Computed values

(100)-oriented SnAg2BeTe4 surface (I-42m), 6.1 Å film by PBEsol -> ionization potential 5.0 eV
Pb2SnSe3 (Cmmm), (010) surface, 9.1 Å film by r²SCAN -> ionization potential 4.2 eV
RbCeSe2 (R-3m), (11-20) surface, 4.3 Å film by r2SCAN+SOC -> ionization potential 3.4 eV
Na3ScF6 (P21/c), (001) surface, 4.1 Å film by r²SCAN -> ionization potential 7.6 eV
Ga2SnI6 (R3), sheet, 1 layer by r2SCAN+D3(BJ) -> ionization potential 6.2 eV
monoclinic silicon (P2$_{1}$/m), (010) slab, hydrogen-terminated film, 11.5 Å thick by revTPSS -> ionization potential 4.9 eV
scrutinyite (lead dioxide), (010) slab, 14.8 Å thick film by PBEsol -> ionization potential 7.3 eV
tetragonal tin selenide (I4/mmm), (110) slab, 12.1 Å thick film by mBEEF -> ionization potential 4.4 eV [expt.: SnSe (orthorhombic (GeS-type, Pnma)): ionisation energy = 4.92 eV ((100) face, XPS secondary cut-off)]